DFT results

PBEsol run on trigonal CaMgO2 in #156 finished: formation energy from the elements = -2.7 eV/atom
PET-OMAD-S (machine-learned potential) run on monoclinic ordered PbSe0.875Te0.125 in #12 finished: formation energy from the elements = -0.5 eV/atom
PBE+D3(BJ) run on orthorhombic ordered AuGa0.5Al1.5 in #47 finished: formation energy from the elements = -0.1 eV/atom
PET-MAD-S 1.6 (machine-learned potential) run on rhombohedral N8Si3Zr3 in #166 finished: formation energy from the elements = -1.2 eV/atom
PBEsol run on orthorhombic ordered Hf0.25Zr0.5Ti0.25Se2 in #38 finished: formation energy from the elements = -1.1 eV/atom
PBE+D3(BJ) run on SnSeTe in P3m1 finished: formation energy from the elements = -0.2 eV/atom
PBE run on rhombohedral Cr15Ga2Nd2 in #166 finished: formation energy from the elements = 0.3 eV/atom
LAK run on CaY2CrO6 in R-3 (remark: doubtful: it includes the strain energy of another functional's geometry) finished: formation energy from the elements = -3.2 eV/atom
PBE run on trigonal ordered Mg0.25Cd0.25Zn0.5O in #156 finished: formation energy from the elements = -1.6 eV/atom
LDA run on NaLiBi2O6 in R3 finished: formation energy from the elements = -1.4 eV/atom
PBE run on hexagonal In2SnTi12Tl in #187 (remark: doubtful: it includes the strain energy of another functional's geometry) finished: formation energy from the elements = -0.1 eV/atom
LDA run on monoclinic CoHgO4Pd2 in #12 finished: formation energy from the elements = -0.7 eV/atom
rSCAN run on monoclinic ordered Cd0.25Zn0.75O in #6 (remark: doubtful: it includes the strain energy of another functional's geometry) finished: formation energy from the elements = -1.5 eV/atom
PBEsol run on hexagonal N3NbV2 in #187 (remark: doubtful: it includes the strain energy of another functional's geometry) finished: formation energy from the elements = -1.5 eV/atom
revPBE run on antiperovskite Fe3GaN in #221, magnetic ordering: ferromagnetic (remark: doubtful: it includes the strain energy of another functional's geometry) finished: formation energy from the elements = -0.1 eV/atom
PBE run on tetragonal AlCu in #123 finished: formation energy from the elements = -0.2 eV/atom; vs expt.: AlCu (C2/m): formation enthalpy = -9.8 kcal/mol, or -0.212 eV/atom (298 K)
RPBE run on monoclinic ordered Sn0.25Si0.25Ge0.5O2 in #12, C2/m site ordering, fraction of unlike pairs = 33% (remark: doubtful: it includes the strain energy of another functional's geometry) finished: formation energy from the elements = -1.4 eV/atom
PBE+U run on tetragonal ordered Cs0.5Rb0.5NiF4 in #129 finished: formation energy from the elements = -2.4 eV/atom
PBEsol run on orthorhombic BiNbO6Pb2 in #38 finished: formation energy from the elements = -1.7 eV/atom
MACE-MPA-0 (machine-learned potential) run on monoclinic ordered PbSnS1.5Se0.5 in #6 finished: formation energy from the elements = -0.5 eV/atom
LDA run on orthorhombic ordered Zr0.25Hf0.75Si in #36, Cmc21 site ordering, fraction of unlike pairs = 50% (remark: doubtful: it includes the strain energy of another functional's geometry) finished: formation energy from the elements = -0.9 eV/atom
PBEsol run on rutile CrO2, relaxed from the rutile structure finished: formation energy from the elements = -2.0 eV/atom; vs expt.: formation enthalpy = -581.2 kJ/mol, or -2.008 eV/atom
PBEsol run on Fe3Co2Pd in P4/mmm finished: formation energy from the elements = 0.0 eV/atom
PET-OMat-S (machine-learned potential) run on MgCdZn4S6 in R3m finished: formation energy from the elements = -0.9 eV/atom
SevenNet-l3i5 (machine-learned potential) run on rhombohedral N2SiZn in #160 finished: formation energy from the elements = -0.5 eV/atom
PBEsol run on PtSSe, nanosheet finished: formation energy from the elements = -0.4 eV/atom
PBE run on Sc2O3 in R-3c finished: formation energy from the elements = -3.5 eV/atom; vs expt.: Sc2O3 (Ia-3): formation enthalpy = -1908 kJ/mol (298 K, Kubaschewski thermochemical tables)
PBEsol run on orthorhombic CN4Nb3Ti2 in #71 finished: formation energy from the elements = -1.4 eV/atom
LDA run on monoclinic H2SSn2 in #12 (remark: doubtful: it includes the strain energy of another functional's geometry) finished: formation energy from the elements = -0.1 eV/atom
PBEsol run on rhombohedral MnTe2Zn in #160 (remark: not the ground state) finished: formation energy from the elements = -0.1 eV/atom
RPBE run on VPdNi in Imm2 (remark: doubtful: it includes the strain energy of another functional's geometry) finished: formation energy from the elements = -0.2 eV/atom
PBEsol run on tetragonal AlIn2Sb3 in #119 finished: formation energy from the elements = -0.1 eV/atom